| Crystal | Space group | Theory | Atomic volume [A^3/atom] | observed |
|---|---|---|---|---|
| RuNb3 | Fm-3m | AM05 | 16.4 | - |
| InP | P-6m2 | PET-OMAD-S (machine-learned potential) | 21.1 | InP (F-43m): volume 25.03 Å³/atom (diffraction) |
| TiNb5Sb2 | P-4m2 | r²SCAN | 18.3 | - |
| layered LiCoO2 | R-3m | r²SCAN | 7.9 | volume 8.04 Å³/atom (298 K, diffraction) |